DFT results

La2NiFeO6 [R-3] by r2SCAN+U -> density 6.88 g/cm3, formation energy with respect to competing phases 8 meV/atom, density of states at the Fermi energy 0.12 per eV per atom
tetragonal SFMO [P4/mmm, tetragonal] by r2SCAN -> maximum local moment m_max 3.77 Bohr magnetons, saturation magnetic polarisation Js 0.00 T, unsigned degree of spin polarisation at EF 0.0 %, lowest energy among non-FM spin configurations, referenced to FM -13.4 meV per magnetic atom; vs experiment: Sr2FeMoO6 (I4/m): saturation magnetisation 0.25 T (298 K)
VCl2 [Pbcn] by r2SCAN -> density 3.27 g/cm3, E_coh 4.09 eV atom⁻¹; vs experiment: VCl2 (P-3m1): density 3.09 g/cm³ (293 K), cohesive energy 3.98 eV per atom (heats of formation)
monoclinic CaPbBr4 [C2/m, monoclinic] by r2SCAN+rVV10 -> vacuum-level shift from one side of a freestanding layer to the other 0.00 eV
hexagonal CaPbMgCl6 [P-6, hexagonal] by r2SCAN+rVV10 -> calculated Eg^dir 3.40 eV
SrZnSn [P63/mmc] by r2SCAN -> magnetic moment 0.00 μB per atom
rhombohedral ordered YBiTe2.5Se0.5 [R-3m, rhombohedral] by r2SCAN+rVV10 -> density 6.48 g/cm3, formation energy with respect to competing phases 54 meV/atom, E_coh 3.91 eV atom⁻¹
monoclinic Ba2AuI4Br [C2/m, monoclinic] by HSE06 -> enthalpy of formation -1.61 eV atom⁻¹
rhombohedral NaMnCrBr6 [R3, rhombohedral] by r2SCAN+U -> maximum local moment m_max 4.54 Bohr magnetons, saturation magnetic polarisation Js 0.38 T, lowest energy among non-FM spin configurations, referenced to FM 15 meV per magnetic atom
hexagonal Cs3MgF5 [P6_3/mcm, hexagonal], non-spin-polarized by r2SCAN -> enthalpy of formation -3.06 eV atom⁻¹
tetragonal LaCo4B4 [P4_2/n, tetragonal] by PBE -> shear modulus 111 GPa, Young's modulus of elasticity 281 GPa
orthorhombic Ag2PdCl6 [Pnnm, orthorhombic] by r2SCAN -> density 4.29 g/cm3, formation energy with respect to competing phases -26 meV/atom, E_coh 2.59 eV atom⁻¹
tetragonal Li2Cu3Al [P4/mmm, tetragonal] by r2SCAN -> density 5.12 g/cm3, formation energy with respect to competing phases 90 meV/atom, E_coh 3.13 eV atom⁻¹, density of states at the Fermi energy 0.27 per eV per atom
tetragonal BaAg2Hg2O4 [P4/nbm, tetragonal] by r2SCAN+rVV10 -> volume 17.9 A^3/atom; vs experiment: volume 18.11 Å³/atom (diffraction)
monoclinic (HNO3)2(Cl2) [P2_1/c, monoclinic] by r2SCAN+D4 -> enthalpy of formation -0.40 eV atom⁻¹
tetragonal In2WO6 [P4_2/mnm, tetragonal] by r2SCAN -> enthalpy of formation -2.03 eV atom⁻¹